Simulation summary

Formula, Space group, Case, Theory, Volume per atom [Å³ per atom], measured
manganese molybdate (MnMoO4), Cmmm, -, DFT (LDA), 10, MnMoO4 (C2/m): volume = 14.23 Å³/atom (diffraction)
Ru3NiSi8, Cmmm, -, PET-OMat-S (machine-learned potential), 15, -
WNiSrBaO6, F-43m, -, DFT-PBEsol, 12, -
hexagonal iron germanide, P6/mmm, -, AM05, 14, FeGe (P213): volume = 12.89 Å³/atom (diffraction)
Fe7Ni, Im-3m, +0.8% biaxial strain in the (111) plane, EAM (force field), 12, -
Mo5B2Si T2 phase, -, -, DFT-r2SCAN, 13, volume = 12.46 Å³/atom (diffraction)
Nb7Zr, P2/m, -, SevenNet-0 (machine-learned potential), 19, -
AlNi4Ti, F-43m, biaxially strained by -2.4% in the (001) plane, DFT-r2SCAN, 12, -